According to DFT (PBE), Pt substituting for Cu in Cu [Fm-3m] (1 in 27) has a lattice parameter a of 3.649 angstrom, a ⟨dNN⟩ (dopant site, 12-fold coordination) of 2.611 angstrom and a relative change in volume per atom of 1.441 %.
At the PBE+D3(BJ) level, a sheet of HfVS4 [P2/m] (1 layer) shows a magnetic moment of 0.17 μB/atom.
At the HSE06@PBE level, a (010)-oriented surface of ordered AlAs0.5P0.5 [Pmc21] (slab thickness = 20.4 Å) shows a VBM depth below vacuum of 5.79 eV.
According to DFT (r2SCAN), InSc5N6 [C2/m] has a shortest interatomic contact of 2.204 angstrom.
According to DFT (LDA), a (110)-oriented surface of rock-salt NaH (slab thickness = 8.5 Å) has a calculated electronic band gap of 2.48 eV.
At the MACE-MPA-0 (machine-learned potential) level, calcite-type AlBO3 [R-3c] shows a maximum zone-centre phonon frequency ω_max of the modelled cell of 1204 cm⁻¹.
According to DFT (PBE), RhCo2 [P-3m1] has a polycrystalline longitudinal sound velocity of 6.011 km s⁻¹, a polycrystalline shear wave velocity of 3.300 km s⁻¹ and a Debye temperature (elastic) of 475.2 K.
At the DFT (PBE) level, a neutral In vacancy in YCdInO4 [R3m] (28-atom cell, from the pure elements) (remark: doubtful: it includes the strain energy of another functional's geometry) shows an energy of formation of 7.92 eV.
According to SevenNet-0 (machine-learned potential), Cu3AgPt [R3m] has a volume of 14.2 Å³ per atom.
According to HSEsol, a freestanding sheet of ordered Hf0.5Ti0.5S2 [P2/m] (1 ML) has a calculated direct band gap of 1.090 eV.
At the DFT (LDA) level, the (100) surface of GaAlAs2 [Pmn21] (8.0 Å film) (remark: doubtful: it includes the strain energy of another functional's geometry) shows an E_surf of 0.84 J/m^2.
According to MACE-MPA-0+D3(BJ) (machine-learned potential), In2TeSe [R3m] has an elastic constant C44 of 7.25 GPa and a Poisson's ratio (Hill) of 0.279.
At the DFT (PBE) level, a (11-20)-oriented surface of ScLiS2 [R-3m] (slab thickness = 7.4 Å) shows a calculated direct band gap of 2.010 eV.
According to vdW-DF2, a (101)-oriented surface of Ni2B [I4/mcm] (slab thickness = 8.0 Å) (remark: doubtful: it includes the strain energy of another functional's geometry) has an E_surf of 1.59 J/m^2.
According to DFT (LDA), a (010) slab of MoTa (~9 Å thick ({110} of the parent cubic lattice)) has a near-Fermi-level density of states (DOS, window half-width ≈ 0.2 eV) of 0.837 states/eV per atom.
At the RPBE level, body-centered tetragonal Li3BN2 shows a calculated maximum gap around the Fermi energy of 3.394 eV and a calculated occupied-unoccupied gap of 3.394 eV.
According to DFT (PBE), a (100)-oriented surface of Cs2S3 [Cmc21] (slab thickness = 15.1 Å) has a VBM depth below vacuum of 3.83 eV.
At the HSEsol level, Se replacing N (Se(N)) (site 6 of 6) in Al3GaIn2N6 [P3m1] (16.7% Se-doped) (remark: doubtful) shows a total magnetic moment per cell of 0.111 μB and a largest on-site spin moment of 0.042 μB.
According to DFT (PBEsol), a (001)-oriented surface of TiO2 [Pnma] (slab thickness = 13.5 Å) has a VBM depth below vacuum of 6.65 eV. Measurements on TiO2 (P42/mnm) find an ionisation energy of 7.57 eV (single crystal, (001) face, UPS work function plus XPS valence-band edge).
According to DFT (PBE), C replacing N (C(N)) (next to 6 Zr) in Zr4Hf3N7 [P-1] (sublattice concentration 1/14) has a substitutional energy of 1.23 eV.
According to DFT (PBEsol), the (010) surface of ZrTiSi2 [P21/m] (5.5 Å film) has a mean nearest-neighbour (NN) spacing of 2.488 angstrom, a slab thickness between the outermost nuclei of 3.897 angstrom and a shortest interatomic contact of 2.373 angstrom.
According to PBE0@PBE, the (010) surface of Ga3AlAs4 [Cm] (4.0 Å film) has a calculated direct band gap of 3.228 eV. Experiment gives Ga0.75Al0.25As (alloy, F-43m) a band gap of 1.81 eV (film, 300 K, direct, reflectivity).
At the SevenNet-0 (machine-learned potential) level, ZnCdMgO3 [P3m1] shows an E_form of -1.67 eV atom⁻¹.
According to PET-MAD-S 1.6 (machine-learned potential), Pb8SeS3Te4 [I4/mmm] has a volume of 31.5 Å³ per atom.